Computed values

Crystal  Space group  System  Method  Calculated band-gap energy [eV]  experiment
gamma-Ag2WO4  Fd-3m  on the r2SCAN structure  DD-r2SCANH with spin-orbit coupling  4.1  band gap = 3.21 eV (powder, diffuse reflectance)